formula & symmetry & system & method & remark & result & expt. \\
\hline
monoclinic scandium nickel germanide (ScNi₃Ge₂) & C2/m, monoclinic & (113̄) facet & RPBE & - & energy of adsorption of OH (GGA-RPBE) -0.77 eV; adsorption energy of atomic chlorine at the GGA-RPBE level -1.53 eV; RPBE ΔΔE_ads (Cl − OH) -0.765 eV & - \\
monoclinic BaLa₃Sc₄O₁₁(OH) & Pm, monoclinic & - & r2SCAN+U ΔSCF, scaled to measurement & - & est. first 4f-to-5d transition energy of Ce(III) in absorption 3.72 eV & - \\
tetragonal silver zinc indium sulfide (AgZn₂InS₄) & I4̄, tetragonal & - & DFT (r2SCAN) & - & E_f -0.77 eV/atom & - \\
orthorhombic cadmium orthosilicate & Pnma, orthorhombic & - & HSE06 with spin-orbit coupling where it matters, at 300 K & - & electron density-of-states effective mass (HSE06) 0.38 m_e & - \\
PbIn2O5 & Cmcm & (100) surface & DFT (r2SCAN) & - & surface energy per unit area 0.81 J/m2 & - \\
monoclinic intermetallic La₃AgSn₃ & C2/m, monoclinic & V_Sn⁰ defect & DFT (PBEsol) & - & total magnetic moment difference (cell with one vacancy minus perfect cell) 0.00 μB & - \\
rhombohedral PN₅S₃F₂ & R3m, rhombohedral & - & r2SCAN+rVV10 & - & net spin moment 0.00 μB/atom & - \\
rhombohedral ZnIn₄P₄S & R3m, rhombohedral & Gaᵢ defect & the study of a defect (r2SCAN, against HSE06's band edges) & - & ΔHf of the defect at EF = E_VBM + Eg/2 in its most favorable growth limit 1.63 eV; interstitial formation energy at mid-gap (elemental reference) 1.34 eV & - \\
cubic intermetallic La₃Ga & Pm3̄m, cubic & - & DFT (PBEsol) & - & G-modulus 22 GPa; Young's modulus 56 GPa & - \\
monoclinic In₃AsSe₆ & Pm, monoclinic & - & a fit to the RPA's screening (on r2SCAN's bands) & - & inverse screening length 1.22 Å⁻¹ & - \\
monoclinic HgCd₂Te₂Se & Cm, monoclinic & - & r2SCAN+rVV10 & - & volume 32.5 Å³/atom & - \\
Ce3Ag4Sn4 & Immm & - & DFT (r2SCAN) & - & max. atomic moment 1.04 μB; magnetic polarization J 0.00 T; spin polarization ratio at the Fermi energy (absolute value) 0.00 %; E(lowest non-FM order) − E(FM) -34 meV per magnetic atom & - \\
orthorhombic caesium zirconate & Cmcm, orthorhombic & - & DFT (r2SCAN) & - & E_f -2.67 eV/atom & - \\
rhombohedral silver bismuth disulfide & R3̄m, rhombohedral & - & QSGW & - & QSGW direct band gap 1.95 eV & - \\
monoclinic lanthanum tantalate & - & - & hybrid DFT (HSE06) & without LO-TO splitting & highest-frequency Γ mode without LO–TO splitting 880 cm^-1 & highest zone-centre phonon 832 cm⁻¹ (polycrystal, 97.5% dense, infrared reflectivity fit) \\
double perovskite Y₂NiRuO₆ & - & V_O⁰ defect, O-rich & DFT (r2SCAN) & - & energy of formation 4.45 eV & - \\
monoclinic calcium cadmium telluride (CaCd₂Te₃) & Cc, monoclinic & - & r2SCAN+rVV10 & - & mass density 4.78 g/cm³; energy above the convex hull of competing phases 133 meV per atom; E_coh 2.90 eV/atom & - \\
HgIn2S4 & Fd-3m & - & DFT (r2SCAN) & - & net spin moment 0.00 μB/atom & - \\
trigonal lanthanum aluminum silicide (LaAl₂Si₂) & P3̄m1, trigonal & (0001) facet, slab: large & RPBE & - & adsorption energy of atomic chlorine at the GGA-RPBE level -1.385 eV & - \\
tetragonal intermetallic Cu₂Sn & P4/nmm, tetragonal & - & r2SCAN+rVV10 & - & mass density 8.80 g/cm³; energy above the convex hull of competing phases 28 meV per atom; E_coh 3.89 eV/atom; DOS at the Fermi level 0.31 per eV per atom & - \\
Zr5Sb3S & P63/mcm & - & DFT (PBEsol) & - & net spin moment 0.00 μB/atom & - \\
tetragonal intermetallic HfCu₄Al₈ & I4/mmm, tetragonal & - & DFT (r2SCAN) & - & E_f -0.25 eV/atom & - \\
monoclinic thallium samarium tungsten oxide (TlSmW₂O₈) & C2/m, monoclinic & - & hybrid DFT (HSE06) & 4f levels left out & computed Eg 3.70 eV & - \\
triclinic NaSc₃(H₂PO₃)₆(HPO₃)₂ & P1̄, triclinic & - & DFT (r2SCAN) & - & bulk modulus B0 30 GPa & - \\
Al7AsTe16O44 & P1 & - & r2SCANh & - & volume 14.5 Å³/atom & - \\
monoclinic ordered In₀.₂₅Al₀.₇₅N & Cm, monoclinic & vanadium substitutional on In & r2SCAN, against HSE06's band edges & - & donor depth below Ec 1.07 eV; trap depth of the deepest defect level, relative to the nearest band edge 1.46 eV & - \\
tetragonal gadolinium bismuth chromium oxide (GdBiCr₂O₈) & I4̄m2, tetragonal & (100) facet & r2SCAN+rVV10 & - & surface energy per unit area 0.54 J/m2 & - \\
cubic platinum tin telluride (PtSnTe) & P2₁3, cubic & - & DFT (r2SCAN) & - & E_f -0.55 eV/atom & - \\
rhombohedral silver mercury sulfide (Ag₁₂HgS₆) & R3̄, rhombohedral & - & r2SCAN+rVV10 & - & G-modulus 12 GPa; Young's modulus 34 GPa & - \\
tetragonal ZrOTe & P4/nmm, tetragonal & - & G0W0@r2SCAN & - & computed Eg^G₀W₀ 1.51 eV & - \\
cubic intermetallic LiRh₃₁ & Pm3̄m, cubic & - & DFT (r2SCAN) & - & E_f -0.01 eV/atom & - \\
IrO2 & P42/mnm & (101) surface & DFT (r2SCAN) & - & vacuum work function 5.33 eV & - \\